1. thenardite (Na2SO4) (Fddd), (010) surface: HSE06, as a correction to r2SCAN+rVV10 ionization energy I from DFT-HSE06 8.29 eV, depth of the HSE06 conduction band minimum below the vacuum level 1.03 eV
2. Pt₃NiSi₄(011) surface (Pm), spin-unpolarized: PBEsol surface energy 1.47 J m-2
3. Zn₂Hg₂Se₃S(012) surface (C2): r2SCAN surface energy 0.31 J m-2
4. NaLiBi2Se4 (R3m): r2SCAN+rVV10 shallow-donor binding energy in the hydrogenic effective-mass approximation 5.6 meV, effective donor Bohr radius a_D 37.8 angstrom, static permittivity ε_s in the screened Coulomb potential of a point charge 35.8
5. Ga₂Cu₂Li₄Rb₄Se₅S₃ (C2): r2SCAN V/N 23.5 Å³ per atom
6. perovskite IrSrO₃(120) surface (Pnma): r2SCAN electron work function 4.63 eV [expt.: IrSrO3 (orthorhombic perovskite, Pnma): work function 5.3 eV (film, XPS secondary electron cut-off)]
7. TcCu₁₆B₁₅S₃₂ (P-4): HSEsol calculated band gap 1.72 eV
8. Cu₄BaKS₄ (Cmmm): r2SCAN ρ_calc 4.89 g/cc, signed distance to the hull of all other phases (positive above) -6 meV/atom, E_coh 3.95 eV/atom, density of states at the Fermi energy 0.52 per eV per atom
9. Sn₄Co₄Mn₂Nb (P4/mmm): r2SCAN G-modulus 35 GPa, Young modulus 85 GPa
10. Zn₄CdS₅ (P3m1): r2SCAN+rVV10 net spin moment 0.00 Bohr magnetons per atom
11. Ga8O11F2 (C2/m): r2SCAN+rVV10 formation enthalpy -2.18 eV/atom
12. tetragonal zircon VBiO₄: HSE06 calculated band gap 3.87 eV
13. PdZn₂O₄ (P4₁22): r2SCAN formation enthalpy -1.18 eV/atom
14. Sc₃KTe₄ (P-3m1): r2SCAN+rVV10 formation enthalpy -1.42 eV/atom
15. C₆O₁₁S (Pc): r2SCAN+rVV10 net spin moment 0.00 Bohr magnetons per atom
16. Mg8Hg6AlRuTe16 (Cm): r2SCAN+rVV10 net spin moment 0.00 Bohr magnetons per atom
17. Hf₃Ba₈Sb₄O₂₄ (Pm-3m): r2SCAN bulk modulus B_0 141 GPa
18. GaSiTe (P63mc): r2SCAN+D4 bulk modulus B_0 32 GPa
19. Ga₁₆As₁₅I (P3m1): r2SCANh calculated band gap 0.68 eV
20. Bi₂CaO₆(0001) surface (P-31m): r2SCAN+rVV10 E_vac − E_VBM (semilocal DFT) 6.41 eV, electron affinity (semilocal DFT) 4.81 eV
21. UPb₂O₅ (C2/c): HSE06+D3 net spin moment 0.00 Bohr magnetons per atom
22. NbHfC₂ (P4/nmm): PBEsol ρ_calc 10.59 g/cc, signed distance to the hull of all other phases (positive above) 21 meV/atom, density of states at the Fermi energy 0.31 per eV per atom
23. VMnLiO₄ (Cmcm): r2SCAN+U ρ_calc 3.71 g/cc, signed distance to the hull of all other phases (positive above) -5 meV/atom
24. SbO₅SF(100) surface (P2₁/c): HSE06, as a correction to r2SCAN+rVV10 ionization energy I from DFT-HSE06 10.81 eV, EA (HSE06, most stable surface) 5.99 eV
25. Bi₄PtRh₃SrK(010) surface (P-1): RPBE (remark: on (010), nearest to Rh) E_a(H₂(g) dissociative adsorption, RPBE) 0.24 eV
26. VAcO₃ (C2/c): HSE06 calculated E_g (direct) 2.78 eV, ρ_calc 8.66 g/cc, signed distance to the hull of all other phases (positive above) -143 meV/atom
27. IrB2 (P63/mmc): r2SCAN net spin moment 0.00 Bohr magnetons per atom
28. PaLuO₄ (Pmmn): HSE06 calculated E_g (direct) 4.62 eV
29. KAsF₆ (R-3m): r2SCAN formation enthalpy -2.64 eV/atom
30. Cs3AsS4 (Pnma): r2SCAN+rVV10 formation enthalpy -1.11 eV/atom
31. hexagonal Laves phase Co₂Mg(10-10) surface: PET-MAD, on structures that it relaxed and DFT didn't (remark: on (10−10), next to Co and Mg) co-adsorption energy of neighbouring N₂ fragments from a machine-learning interatomic potential at its own optimised geometries -1.73 eV
32. Nb₂CuO₆ (P2₁/c): HSE06 calculated band gap 3.72 eV [expt.: Nb2CuO6 (phase not stated): band gap 1.9 eV]